{"formula": "trigonal ordered ZnTe0.25Se0.75", "sg": "P3m1", "xc": "r2SCAN+rVV10", "bulk modulus [GPa]": 63}
{"formula": "monoclinic Ca2La4CoGe5 (calcium lanthanum cobalt germanide)", "sg": "P21/m", "xc": "DFT (r2SCAN)", "net magnetic moment [μB per atom]": 0.0}
{"formula": "triclinic Ba2La2Bi3 intermetallic", "sg": "P1", "xc": "r2SCAN+rVV10", "remark": "the magnetic order is undecided", "largest atomic moment [μB]": 0.25, "magnetisation [T]": 0.04, "size of the spin polarisation at Fermi level [%]": 66, "lead of parallel spins over the best other order [meV per magnetic atom]": 1}
{"formula": "orthorhombic Ru2PtGa4 intermetallic", "sg": "Amm2", "xc": "DFT (r2SCAN)", "density [g/cm³]": 11.42, "energy above competing phases [meV/atom]": 104, "cohesive energy [eV/atom]": 4.63, "states at Fermi level [per eV per atom]": 0.24}
{"formula": "orthorhombic ZnReO3F3(100) surface", "sg": "Pmn21", "xc": "HSE06, as a correction to r2SCAN+rVV10", "ionisation energy by HSE06 [eV]": 9.62, "electron affinity by HSE06 [eV]": 4.95}
{"formula": "monoclinic Na4Mn11O24 (sodium manganese oxide)", "sg": "C2/m", "xc": "r2SCAN+U", "formation energy [eV per atom]": -1.9}
{"formula": "triclinic La5ThW2O13Cl5", "sg": "P-1", "xc": "r2SCAN+rVV10", "net magnetic moment [μB per atom]": 0.0}
{"formula": "tetragonal YCo4B4 (yttrium cobalt boride)", "sg": "P42/nmc", "xc": "DFT (r2SCAN)", "bulk modulus [GPa]": 235}
{"formula": "trigonal CdBeTe2 (cadmium beryllium telluride)", "sg": "P3m1", "xc": "a search for surface states (r2SCAN+rVV10)", "remark": "a learned potential puts a cut that couldn't be used 0.32 J/m² lower; the crystal distorts in a learned potential", "computed part of the gap that surface states fill [eV]": 0.65}
{"formula": "monoclinic Al2Ge5O13", "sg": "C2/c", "xc": "r2SCAN+rVV10", "density [g/cm³]": 5.75, "energy above competing phases [meV/atom]": 26, "cohesive energy [eV/atom]": 5.49}
{"formula": "monoclinic Ti2W3N5 (titanium tungsten nitride)", "sg": "Cm", "xc": "r2SCANh", "net magnetic moment [μB per atom]": 0.0}
{"formula": "orthorhombic FeGe (iron germanide)", "sg": "Immm", "xc": "DFT (r2SCAN)", "bulk modulus [GPa]": 122, "lab value": "FeGe (cubic B20, P213): bulk modulus = 147 GPa (82 K, high-pressure synchrotron powder diffraction)"}
{"formula": "Gd3Lu4ScH8O8", "sg": "P-4m2", "xc": "DFT (r2SCAN)", "formation energy [eV per atom]": -2.4}
{"formula": "orthorhombic Ba4La2Fe3GaO12F2", "sg": "Pmma", "xc": "r2SCAN+U", "volume [Å³ per atom]": 14}
{"formula": "triclinic GaAlAs2O8", "sg": "P-1", "xc": "r2SCAN+rVV10", "volume [Å³ per atom]": 9}
{"formula": "ThRu2B2", "sg": "Fddd", "case": "(111) surface, sites: 1", "xc": "RPA, on RPBE's structures", "adsorption energy of H in the RPA [eV]": -0.80, "adsorption energy of N in the RPA [eV]": -1.08, "adsorption energy of H less that of N in the RPA [eV]": 0.28}